Simulation summary

Bi2VO5 (bismuth vanadium oxide) in I4mm was studied in r²SCAN+U+rVV10, where its net moment equals 0.00 μB/atom. ordered Rb0.5K1.5O in P-4m2 (start: r²SCAN) was studied in G₀W₀@r²SCAN, where its least direct gap by G0W0 from r2SCAN equals 3.45 eV and its excess of the least direct gap over the band gap by G0W0 from r2SCAN equals 0.09 eV. Eu2PI in R-3m was studied in DFT (r2SCAN), where its largest atomic moment equals 6.82 μB, its magnetisation equals 1.28 T, its size of the spin polarisation at Fermi level equals 100 % and its lead of parallel spins over the best other order equals 4 meV per magnetic atom. Within r²SCAN+rVV10, ZnCr2O2Cl4 in Cm is found to have an energy of formation of -1.84 eV/atom. Within DFT (r2SCAN), TlLaOSe in R-3m is found to have a computed least direct gap of 2.75 eV. Within DFT (r2SCAN), Ni2AlGeSi2 in R3m is found to have a volume of 13.7 Å³/atom. Within DFT (r²SCAN), spinel MnFe2O4 in Fd-3m (start: r²SCAN) is found to have a band gap of the r2SCAN run from which G0W0 starts of 0.15 eV. Within DFT (r2SCAN), NaCd2 in Fd-3m is found to have a volume of 24.2 Å³/atom. As measured, KAg2SbS4 (I-42m) has a volume of 25.01 Å³/atom (diffraction). Within DFT (r2SCAN), KAg2SbS4 in I-42m is found to have a volume of 25.4 Å³/atom. Within DFT (r2SCAN), intermetallic MoFeGa4 in F222 is found to have a volume of 14.6 Å³/atom. Within r²SCAN+D4, NH4HPCl3 in P-1 (element: Cl) is found to have a field gradient Vzz at Cl of 26.59 10²¹ V/m², an asymmetry η of the gradient at Cl of 0.15, a quadrupole coupling of ³⁵Cl of 52.53 MHz and a quadrupole resonance frequency of ³⁵Cl of 26.36 MHz. SrPtGeSb2 in I4mm was studied in r²SCANh, where its energy of formation equals -0.62 eV/atom.